{"formula": "Cs2AgInCl6 double perovskite", "case": "under 1 GPa pressure", "xc": "PBE0@PBE", "calculated lowest direct bandgap [eV]": 3.099}
{"formula": "ScSbSe2Te", "sg": "R3m", "xc": "B3LYP", "calculated lowest direct bandgap [eV]": 1.152}
{"formula": "NiFe", "sg": "R-3m", "case": "ε = +2% along [11-20], all other strain components zero", "xc": "DFT (PBEsol)", "net spin moment [Bohr magnetons per atom]": 1.56, "experimental value": "unstrained Fe0.5Ni0.5 (alloy, Fm-3m): saturation moment per atom = 1.65 μB (magnetisation)"}
{"formula": "Sr2ZrSnO6", "sg": "I4/m", "xc": "rigid-ion Morse (force field)", "remark": "without LO-TO splitting", "highest-frequency Γ mode without LO–TO splitting [cm^-1]": 903}
{"formula": "Bi7As3", "sg": "Cm", "xc": "DFT-LDA", "bulk modulus B0 [GPa]": 43}
{"formula": "Pt3Se4S2", "case": "freestanding sheet", "xc": "DFT (PBEsol)", "electron affinity (EA) [eV]": 4.42}
{"formula": "ordered GaP0.75As0.25", "sg": "Amm2", "case": "under 6 GPa pressure", "xc": "GFN1-xTB (tight binding)", "V/N [Å^3/atom]": 21.1}
{"formula": "W2MoS3Se3", "sg": "Cm", "case": "(001) in-plane biaxial strain of -1.6%", "xc": "PET-OMat-S+D3(BJ) (machine-learned potential)", "V/N [Å^3/atom]": 18.3}
{"formula": "ZrNbCN", "sg": "P4/mmm", "case": "(001) in-plane biaxial strain of +1%", "xc": "DFT (PBEsol)", "density of states within about 0.2 eV of the Fermi energy [states/eV per atom]": 0.367, "average vF [10⁵ m/s]": 7.741, "energy relative to the unstrained structure [meV/atom]": 4.694, "⟨σ∥⟩ (tension positive) [GPa]": 6.509}
{"formula": "ordered Cd0.5Zn0.5S0.75Se0.25", "sg": "Pmm2", "xc": "DFT (PBE)", "calculated electronic band gap [eV]": 1.26}
{"formula": "K3InCl6", "sg": "Fm-3m", "case": "under 1.5 GPa pressure", "xc": "r2SCAN meta-GGA", "electron effective mass m* [m0]": 0.51}
{"formula": "MgSn5O6", "sg": "P4mm", "xc": "DFT-LDA", "remark": "doubtful: it includes the strain energy of another functional's geometry", "heat of formation [eV atom⁻¹]": -1.67}
{"formula": "ordered Ge1.5Si1.5N4", "sg": "Imm2", "xc": "mBJ", "harmonic mean of the directional hole effective masses [m0]": 0.858}
{"formula": "CuRh2O4", "sg": "Fd-3m", "case": "under 3 GPa pressure", "xc": "DFT (PBEsol)", "net spin moment [Bohr magnetons per atom]": 0.11}
{"formula": "ordered KTa0.5Nb0.5O3", "sg": "P4mm", "case": "(001) in-plane biaxial strain of -1%", "xc": "DFT (PBE)", "calculated lowest direct bandgap [eV]": 2.464}
{"formula": "Mg10PdNi3", "sg": "P63/mmc", "xc": "DFT (PBE)", "lattice parameter a [Å]": 8.449, "lattice constant c [Å]": 8.211}
{"formula": "InBr", "case": "sheet", "xc": "DFT (PBE)", "heat of formation [eV atom⁻¹]": -0.72}
{"formula": "AlB5N6", "sg": "Cm", "case": "(100) in-plane biaxial strain of -2.4%", "xc": "DFT-LDA", "lattice parameter a [Å]": 13.94, "lattice constant b [Å]": 2.552, "lattice constant c [Å]": 4.198, "crystal density [g/cc]": 3.670, "mean nearest-neighbour (NN) spacing [Å]": 1.548, "shortest N–neighbor distance in the first coordination shell [Å]": 1.479}
{"formula": "LiIn", "sg": "Pm-3m", "xc": "PBE+D3(BJ)", "V/N [Å^3/atom]": 18.3, "experimental value": "LiIn (Fd-3m): volume = 19.53 Å³/atom (diffraction)"}
{"formula": "Mn4P", "sg": "Pm-3m", "xc": "r2SCAN meta-GGA", "remark": "not the ground state", "net spin moment [Bohr magnetons per atom]": 2.96}
{"formula": "cubic Cs3AlF6", "xc": "r2SCAN meta-GGA", "remark": "without LO-TO splitting", "highest-frequency Γ mode without LO–TO splitting [cm^-1]": 565}
{"formula": "tetragonal Mo2B", "sg": "I4/mcm", "case": "-2% biaxial strain in the (001) plane", "xc": "r2SCAN meta-GGA", "lattice parameter a [Å]": 5.434, "lattice constant c [Å]": 4.845, "crystal density [g/cc]": 9.411, "mean nearest-neighbour (NN) spacing [Å]": 2.353, "shortest Mo–neighbor distance in the first coordination shell [Å]": 2.353, "largest Mo–ligand distance in the first coordination shell [Å]": 3.045, "experimental value": "unstrained Mo2B (tetragonal, I4/mcm): a = 5.543 Å, density = 9.2 g/cm³ (298 K)"}
{"formula": "Al3PAs2", "sg": "P3m1", "xc": "MS2", "electron effective mass m* [m0]": 0.33}
{"formula": "ScNb2Ni2O9", "sg": "Cmc21", "xc": "PBE+U", "largest local spin magnetic moment μ_spin [Bohr magnetons]": 1.660}